| Formula | Symmetry | Case | Theory | Remark | Result | measured |
|---|---|---|---|---|---|---|
| V$_{2}$SnS$_{4}$Se$_{2}$ | P3m1 | - | DFT-HSE06 | - | net magnetization 0.29 μ_B/atom | - |
| Ga$_{4}$Al$_{2}$N$_{3}$AsP$_{2}$ | R3 | +0.8% biaxial strain parallel to (0001) | rMS-RPBEl | - | density of states within about 0.4 eV of the Fermi energy 0.072 states/eV per atom | - |
| iron thioindate (FeIn$_{2}$S$_{4}$) | I-4 | (110) plane strained biaxially by -1.5%, remaining dimensions unchanged | DFT-PBEsol | - | net magnetization 0.57 μ_B/atom | - |
| Hf$_{3}$AlP | Cmcm | - | DFT-PBEsol | - | Debye temperature from elastic constants 285.6 K | - |
| mercury(I) iodide (HgI) | I4/mmm | -2% biaxial strain parallel to (001) | vdW-DF-cx | doubtful: it relaxed to a cell whose proportions differ from the given one's by over 8% | calculated band gap E$_{g}$ 0.40 eV | HgI (I4/mmm): band gap = 2.37 eV (at 300 K, by optical absorption, on a single crystal) |
| scheelite lutetium vanadate | - | - | DFT-HSE06 | - | unit-cell edge length a 4.982 Å; c 11.07 Å; mass per unit volume 7.005 g/cm3; mean NN distance 1.815 Å; shortest bond length from Lu to its first coordination sphere 2.320 Å; maximum first-shell bond length around lutetium 2.358 Å | LuVO4 (zircon type, I41/amd): density = 6.23 g/cm³ |
| BeCd$_{4}$Te$_{5}$ | I-4 | - | DD-PBE0 | - | calculated E$_{g}$^dir 1.818 eV | - |
| Co$_{3}$PtNi$_{2}$ | P2/m | - | DFT-HSE06 | doubtful: it includes the strain energy of another functional's geometry | formation energy per atom -0.20 eV/atom | - |
| Cr$_{2}$Ni$_{2}$AgAu$_{3}$ | Fmmm | - | DFT-r2SCAN | - | bulk modulus B 145 GPa | - |
| Cs$_{3}$RhF$_{6}$ | C2/m | uniaxial [010] strain of -2% | DFT-PBEsol | - | atomic volume 20.8 Å^3/atom | - |
| Au$_{4}$Ga$_{4}$TeSe$_{7}$ | Pm | - | SevenNet-l3i5 (machine-learned potential) | - | bulk modulus B 19 GPa | - |
| Mg2YSbO6 | R3 | - | DFT-HSE06 | - | calculated E$_{g}$^dir 5.568 eV; harmonic average of the effective mass of holes over crystal directions 3.348 mₑ | - |